Simulation summary

Experiment gives W0.75Mo0.25S2 (alloy, P63/mmc) a band gap of 2.27 eV (1 layer, 300 K, scanning tunnelling spectroscopy). PBE gives ordered W$_{0.75}$Mo$_{0.25}$S$_{2}$ [No. 187] (+2.4% biaxial strain parallel to (0001)) a calculated band gap of 0.5 eV.

When unstrained ZnIn2S4 (hexagonal, P63mc) is measured, the optical gap is 2.44 eV (powder, hydrothermal flower-like particles about 1 um across, approximate value, UV-vis diffuse reflectance). HSE06@PBE predicts that ZnIn2S4 [I-4] (on the lattice of ZnGa2S4) has a calculated band gap of 2.7 eV.

PBEsol gives CuFInN [No. 160] a calculated band gap of 0.0 eV.

PBE0 gives AlCo$_{4}$CuSe$_{8}$ [No. 216] (-1.5% strain applied along the [111] axis) (remark: doubtful: the k-points may have missed a band edge, or a crossing of bands) a calculated band gap of 1.7 eV.